We ran WC on B₂CoPt (space group Pmn2₁, #31) and found that its density of states within about 0.2 eV of the Fermi level is 0.406 states/eV per atom.

We ran GFN1-xTB (tight binding) on wurtzite AlAs (space group P63mc) (+3% biaxial strain in the (0001) plane) and found that its energy relative to the unstrained cell is 15.74 meV/atom and its mean in-plane stress, positive in tension is 3.663 GPa.

When FeMoSn (space group P6₃/mmc, #194) ((0001) biaxial strain, ε = -1%) is calculated with DFT (PBEsol), the volume is 15.1 Å³/atom.

We ran DFT (PBEsol) on BaCaSi₄ (space group P2/m, #10) and found that its density of states within about 0.2 eV of the Fermi level is 0.230 states/eV per atom.

When S₂SiTa₂ (space group R-3m, #166) (-1.5% (0001) biaxial strain, out-of-plane dimension fixed) is calculated with PBE+D3(BJ), the mean distance to the nearest neighbour is 2.487 Å, the shortest distance from Ta to its first shell of neighbours is 2.480 Å and the longest distance from Ta to its first shell of neighbours is 2.497 Å.

When WMoSe2Te2 (space group P3m1) (at 3 GPa) is calculated with PBE+D3(BJ), the change in volume is -4.770 %.

When AgIrRu₂ (space group Pmm2, #25) ((001) biaxial strain, ε = +1%) is calculated with DFT (PBEsol), the longest distance from Ru to its first shell of neighbours is 2.998 Å and the strain normal to the (001) plane is -0.945 %.

We ran r2SCAN+rVV10 on Pb2Bi2Se5 (space group P-3m1) and found that its calculated smallest direct gap is 0.728 eV.

We ran HSE06@PBE on Li₇O₆Ta (space group R3, #146) (+4.5% [0001] uniaxial strain) and found that its calculated band gap is 6.48 eV.

When In3Sc (Pm-3m) is measured, the volume is 22.18 Å³/atom (diffraction). We ran DFT (PBE) on L12 In₃Sc and found that its volume is 23.1 Å³/atom.

In the lab, unstrained AlP (F-43m) shows a band gap of 2.5 eV (300 K). We ran HSE06@PBE on cubic AlP (+1.2% [110] uniaxial strain) and found that its calculated band gap is 2.28 eV.

When Bi₃Ge₄ScTe₁₀ (space group Pm, #6) ((001) biaxial strain, ε = -0.75%) is calculated with DFT (PBEsol), the volume is 30.3 Å³/atom.

In the lab, unstrained NaS (β, Li2O2 type, P63/mmc) shows a = 4.494, c = 10.228 Å (X-ray diffraction) and a density of 2.05 g/cm³. When beta-NaS ((11-20) biaxial strain, ε = +1.5%) is calculated with DFT (PBEsol), the lattice constant a is 4.496 Å, the lattice constant c is 10.19 Å, the density is 2.076 g/cm³, the mean distance to the nearest neighbour is 2.517 Å, the shortest distance from S to its first shell of neighbours is 2.160 Å and the longest distance from S to its first shell of neighbours is 2.160 Å.

We ran DFT (PBE) on Cd₃S₂Se₂Zn (space group Pm, #6) (-1.5% [010] uniaxial strain) and found that its electron effective mass is 0.09 m_e.

When CPbSnTi (space group P3m1, #156) is calculated with SevenNet-0 (machine-learned potential) (remark: without LO-TO splitting), the highest zone-center phonon is 693 cm-1.

When AsIrS (space group Pmn2₁, #31) is calculated with BLYP, the calculated smallest direct gap is 1.622 eV.

When CoSi (P213) is measured, a = 4.447 Å (FeSi type (B20), X-ray diffraction) and the density is 6.65 g/cm³ (cubic). When FeSi-type CoSi is calculated with DFT (PBE), the lattice constant a is 4.429 Å, the density is 6.652 g/cm³, the mean distance to the nearest neighbour is 2.316 Å, the shortest distance from Co to its first shell of neighbours is 2.316 Å and the longest distance from Co to its first shell of neighbours is 2.724 Å.

We ran DFT (LDA) on a sheet of BiSb3Te6 and found that its electron affinity is 4.72 eV.

Experimentally, O5Ta2 (phase not stated) has a band gap of 4.0 eV (approximate). When O₅Ta₂ (space group Pmm2, #25) is calculated with hybrid DFT (HSE06), the calculated band gap is 3.37 eV.

Experiment gives SrZrO3 (Pnma) a volume of 13.79 Å³/atom (diffraction). When SrZrO3 (space group P63/mmc) is calculated with DFT (PBEsol), the volume is 14.6 Å³/atom.

We ran DFT (PBEsol) on Hf3Sn (space group Fm-3m) (remark: without LO-TO splitting) and found that its highest zone-center phonon is 161 cm-1.

When α-Ti (space group P63/mmc) (-1% biaxial strain in the (0001) plane) is calculated with MEAM (force field), the energy relative to the unstrained cell is 2.358 meV/atom and the mean in-plane stress, positive in tension is -2.219 GPa.

When CuPt-ordered GaInP₂ (+1.5% (0001) biaxial strain, out-of-plane dimension fixed) is calculated with MACE-MPA-0+D3(BJ) (machine-learned potential), the energy relative to the unstrained cell is 5.505 meV/atom and the mean in-plane stress, positive in tension is 2.457 GPa.

When MoO3 (orthorhombic alpha-MoO3, Pnma) is measured, the smallest direct gap is 3.2 eV (nanostructure, diffuse reflectance spectroscopy). We ran HSE06@PBE on MoO₃-II (space group P2₁/m, #11) and found that its calculated smallest direct gap is 4.276 eV.

As measured, NTi (Fm-3m) has a volume of 9.49 Å³/atom (diffraction). We ran PW91 on rock-salt NTi and found that its volume is 9.6 Å³/atom.

We ran PET-MAD-S 1.6 (machine-learned potential) on Br₆Cs₂Sn (space group Fm-3m, #225) and found that its lowest optical phonon at the zone centre (negative if imaginary) is 30.48 cm⁻¹.

When N₆SnTi₅ (space group C2/m, #12) ((001) biaxial strain, ε = +4.5%) is calculated with DFT (PBE), the longest distance from Ti to its first shell of neighbours is 2.332 Å and the strain normal to the (001) plane is -3.267 %.

When Si2Sr (I41/amd) is measured, the formation enthalpy is -120.9 kJ/mol (298 K, Knudsen effusion mass spectrometry and weight loss). When α-Si₂Sr is calculated with PET-OMat-S (machine-learned potential), the formation energy is -0.34 eV/atom.

We ran DFT (PBE) on ZrTiTa2Ir4Si4 (space group Pm) (-2% biaxial strain in the (001) plane) and found that its longest distance from Ti to its first shell of neighbours is 3.034 Å and its strain normal to the (001) plane is 1.660 %.

When NiPtSi (space group F-43m, #216) (under 5 GPa pressure) is calculated with PET-OMat-S (machine-learned potential), the lowest optical phonon at the zone centre (negative if imaginary) is 191.2 cm⁻¹.

We ran PET-MAD-S 1.6 (machine-learned potential) on N₄Nb₃V (space group R-3m, #166) (under 16 GPa pressure) and found that its volume is 9.7 Å³/atom.

When HfMo2N3 (space group P-3m1) is calculated with DFT (PBEsol), the density is 11.03 g/cm³, the mean distance to the nearest neighbour is 2.163 Å, the lattice constant a is 3.068 Å, the lattice constant c is 7.620 Å and the mean distance from the Mo site to its 6 nearest neighbours is 2.179 Å.